Within r²SCAN+rVV10 shifted to the HSE06 gap, Bi(HSeO3)(SeO3) in No. 36 is found to have a n_∞ of 1.86, an electronic part of the relative permittivity (ε_el) of 3.47, an index of refraction at 589 nm of 1.90, an optical anisotropy Δn in the long-wavelength limit of 0.129, a Δn at 589 nm of 0.142 and a constringence of 30.

C10H18N2O8Zn in No. 14 was studied in r²SCAN+rVV10, where its V_zz at the N nucleus equals -7.27 ×10²¹ V/m², its nitrogen electric field gradient (EFG) asymmetry parameter equals 0.09, its magnitude of C_Q(N) equals 3.59 MHz, its highest nuclear quadrupole resonance frequency of nitrogen equals 2.78 MHz, its V_zz at the Zn nucleus equals -3.35 ×10²¹ V/m² and its zinc electric field gradient (EFG) asymmetry parameter equals 0.21.

Within DFT-r2SCAN, SrAgSi in No. 187 is found to have a cell volume per atom of 25 Å³ per atom.

Hf4Ru3Zn in Pmmm was studied in DFT-r2SCAN, where its spectral reflectance R(λ) at 450 nm equals 48 %, its spectral reflectance R(λ) at 550 nm equals 52 %, its spectral reflectance R(λ) at 633 nm equals 58 % and its spectral reflectance R(λ) at 650 nm equals 58 %.

Within r²SCAN+rVV10, AuSe4S2Br2 in P-1 is found to have a VB1–VB2 splitting in the spin channel of the VBM of 0.47 eV.

Mn2CrSe6 in No. 12 was studied in r²SCAN+rVV10, where its bulk elastic modulus equals 38 GPa.

Within DFT-r2SCAN, SrZn2(AsO4)2 in No. 14 is found to have a cell volume per atom of 15 Å³ per atom. In experiments on it, the volume is 14.89 Å³/atom (diffraction).

Within r²SCAN+rVV10 shifted to the HSE06 gap, (C12H10O4N2)Cl2 in No. 5 is found to have a n_∞ of 1.78, an electronic part of the relative permittivity (ε_el) of 3.16, an index of refraction at 589 nm of 1.83, an optical anisotropy Δn in the long-wavelength limit of 0.286, a Δn at 589 nm of 0.314 and a constringence of 21.